DFT results

TiGe (space group P63/mmc), started as wurtzite / WC / D(E) averaged from about 0.2 eV below to about 0.2 eV above E_F: 0.272 states/eV per atom / mean Fermi speed: 3.195 10⁵ m/s
ZnO (zinc monoxide) (space group No. 216), (111) plane strained biaxially by -2% / PBEsol+D3(BJ) / strain-induced change in total energy: 6.452 meV atom⁻¹ / half-trace of the in-plane stress tensor (compression negative): -4.761 GPa
Mn3Ir2Al3 (space group No. 187), -2% [0001] uniaxial strain / PBE / lattice parameter a: 4.260 Å / c: 7.647 Å / crystallographic density D_x: 8.707 g/cm3 / ⟨d_NN⟩: 2.479 Å / min. Al–1NN distance: 2.460 Å / longest Al bond length in the first coordination shell: 2.796 Å
Ca2N (calcium subnitride) (space group No. 166) / rev-vdW-DF2 / D(E) averaged from about 0.2 eV below to about 0.2 eV above E_F: 0.308 states/eV per atom / mean Fermi speed: 4.524 10⁵ m/s
VTiCN (space group No. 160), +2.4% [0001] uniaxial strain / PBEsol / D(E) averaged from about 0.2 eV below to about 0.2 eV above E_F: 0.410 states/eV per atom / mean Fermi speed: 4.264 10⁵ m/s / strain-induced change in total energy: 7.631 meV atom⁻¹ / σ (uniaxial, tension positive): 11.50 GPa
MgCdTe2 (space group No. 156), (0001) plane strained biaxially by +0.75% / PET-MAD-S 1.6 (machine-learned potential) / strain-induced change in total energy: 0.784 meV atom⁻¹ / half-trace of the in-plane stress tensor (compression negative): 0.489 GPa
Mg3SeTe2 (space group No. 44), +2.25% biaxial strain parallel to (010), zero out-of-plane strain / PBEsol / calculated band gap: 1.93 eV
AlPO4 (aluminum orthophosphate) (space group No. 113) / SevenNet-0 (machine-learned potential) / atomic volume: 8.2 Å3/atom; vs experimental value: AlPO4 (P3221): volume = 12.88 Å³/atom (298 K, diffraction)
W2GeSi3 (space group Cm), -3.6% biaxial strain in the (001) plane / PBE / calculated band gap: 0.00 eV
Cd3Zn2S3Se2 (space group No. 160) / LDA / hole effective mass m_h* harmonically averaged over directions: 0.246 mₑ
CoSbS (space group P213), -2.4% biaxial strain in the (001) plane, other dimensions held / PBEsol / wavenumber of the lowest-lying optical phonon at the Brillouin zone centre (negative if imaginary): 117.5 cm-1
RuNiSi (space group No. 216), lattice parameters set to CoNiSi values / PBEsol (remark: doubtful) / magnetic moment per atom: 0.00 Bohr magnetons per atom
CsKSnF6 (space group No. 156) / SevenNet-l3i5 (machine-learned potential) / elastic constant C44: 2.23 GPa
CdZnS2 (space group No. 156) / PET-MAD-S 1.6 (machine-learned potential) / atomic volume: 22.4 Å3/atom
NbPO5 (niobyl phosphate) (space group No. 129) / BLYP (remark: doubtful: it includes the strain energy of another functional's geometry) / formation energy per atom: -2.51 eV/atom
Pt10Tl2AsP (space group No. 47), -2.4% [100] uniaxial strain, lateral dimensions fixed / PET-OMAD-S (machine-learned potential) / strain-induced change in total energy: 8.055 meV atom⁻¹ / σ (uniaxial, tension positive): -6.809 GPa